{"formula": "B2 Ba1 Ir2", "sg": "No. 139", "case": "fixed BaIr2P2 cell", "xc": "PBEsol", "avg. NN distance r_NN [angstrom]": 2.424, "mean bond length between the B site and its 4 nearest neighbours [angstrom]": 2.119}
{"formula": "ordered Ge0.5Si0.5O2", "sg": "No. 173", "case": "under biaxial strain of -1% in the (0001) plane", "xc": "PBE", "electron effective mass m* [mₑ]": 0.55}
{"formula": "lithium nitride", "sg": "No. 191", "xc": "r2SCAN", "calculated lowest direct bandgap [eV]": 1.662}
{"formula": "Ag1 Bi1 Sr1", "sg": "No. 194", "xc": "PBE", "volume [Å3/atom]": 30.9, "measured": "volume 29.10 Å³/atom (diffraction)"}